With PET-MAD-S 1.6+D3(BJ) (machine-learned potential), we obtain for CaSrBa2S4 (P2/m, #10) a shear modulus (VRH average) of 32.76 GPa, a modulus of elasticity (Hill average) of 81.24 GPa, a νH of 0.240, a longitudinal wave velocity of the polycrystalline aggregate of 4.991 km/s, an isotropic aggregate VS of 2.919 km/s and a Debye temperature (elastic) of 315.0 K. In experiments on NbCo2 (Fd-3m), the Young's modulus is 290 GPa (nanoindentation). With PET-OMat-S (machine-learned potential), we obtain for C15 NbCo2 (Fd-3m) a shear modulus (VRH average) of 111.3 GPa, a modulus of elasticity (Hill average) of 282.2 GPa, a c11 of 325.1 GPa, a c12 of 140.8 GPa, a c44 of 126.3 GPa and a νH of 0.267. With SevenNet-0 (machine-learned potential), we obtain for MoV3Nb2 (R-3m, #166) a shear modulus (VRH average) of 37.92 GPa, a modulus of elasticity (Hill average) of 106.9 GPa, a c11 of 243.8 GPa, a c12 of 164.2 GPa, a c13 of 172.7 GPa and a c33 of 260.8 GPa. With DFT-r2SCAN, we obtain for MgNb2S4 (Imm2) (at 4 GPa) a shear modulus (VRH average) of 27.04 GPa, a modulus of elasticity (Hill average) of 75.09 GPa, a νH of 0.389, a longitudinal wave velocity of the polycrystalline aggregate of 5.732 km/s and an isotropic aggregate VS of 2.447 km/s. With PET-OMAD-S (machine-learned potential), we obtain for Hf3Te (I-4, #82) a shear modulus (VRH average) of 48.70 GPa, a modulus of elasticity (Hill average) of 128.6 GPa, a c11 of 186.0 GPa, a c12 of 101.8 GPa, a c13 of 76.57 GPa and a c33 of 190.9 GPa. With MACE-MPA-0 (machine-learned potential), we obtain for Ti3CrC2N2 (P3m1, #156) a shear modulus (VRH average) of 111.7 GPa, a modulus of elasticity (Hill average) of 293.6 GPa, a c11 of 457.1 GPa, a c12 of 140.0 GPa, a c13 of 171.3 GPa and a c33 of 494.5 GPa. With MACE-MPA-0 (machine-learned potential), we obtain for Zn4CdO5 (I4/mmm, #139) a shear modulus (VRH average) of 53.44 GPa, a modulus of elasticity (Hill average) of 143.8 GPa, a c11 of 224.5 GPa, a c12 of 98.82 GPa, a c13 of 131.5 GPa and a c33 of 228.5 GPa. Calculations on Zn2SSe (P3m1) with Stillinger-Weber (force field) yield a shear modulus (VRH average) of 34.32 GPa, a modulus of elasticity (Hill average) of 90.56 GPa, a c11 of 122.3 GPa, a c12 of 61.28 GPa, a c13 of 59.56 GPa and a c33 of 150.2 GPa. Calculations on PbCd2S3 (I4/mmm, #139) with SevenNet-l3i5 (machine-learned potential) yield a shear modulus (VRH average) of 21.97 GPa, a modulus of elasticity (Hill average) of 59.09 GPa, a c11 of 95.32 GPa, a c12 of 50.48 GPa, a c13 of 39.07 GPa and a c33 of 124.2 GPa. Calculations on LiGeBiSe3 (P3m1, #156) with MACE-MPA-0 (machine-learned potential) yield a shear modulus (VRH average) of 14.66 GPa, a modulus of elasticity (Hill average) of 38.73 GPa, a c11 of 69.67 GPa, a c12 of 29.98 GPa, a c13 of 22.46 GPa and a c33 of 45.24 GPa. With PET-OMat-S (machine-learned potential), we obtain for FePt6In (P4/mmm) a shear modulus (VRH average) of 58.02 GPa, a modulus of elasticity (Hill average) of 158.6 GPa, a c11 of 251.8 GPa, a c12 of 169.8 GPa, a c13 of 172.1 GPa and a c33 of 251.6 GPa. With PET-OMat-S (machine-learned potential), we obtain for Ga6Ni5Mn (Immm, #71) (remark: not the ground state) a shear modulus (VRH average) of 35.18 GPa, a modulus of elasticity (Hill average) of 97.40 GPa, a νH of 0.384, a longitudinal wave velocity of the polycrystalline aggregate of 4.682 km/s, an isotropic aggregate VS of 2.030 km/s and a Debye temperature (elastic) of 294.7 K.